Benchmark for CuInMo2O8 (C2/c)

### Volume
| source | value | notes |
|---|---|---|
| r2SCAN meta-GGA | 11.41 Å³/atom | calculated |
| measured | 11.46 Å³/atom | diffraction |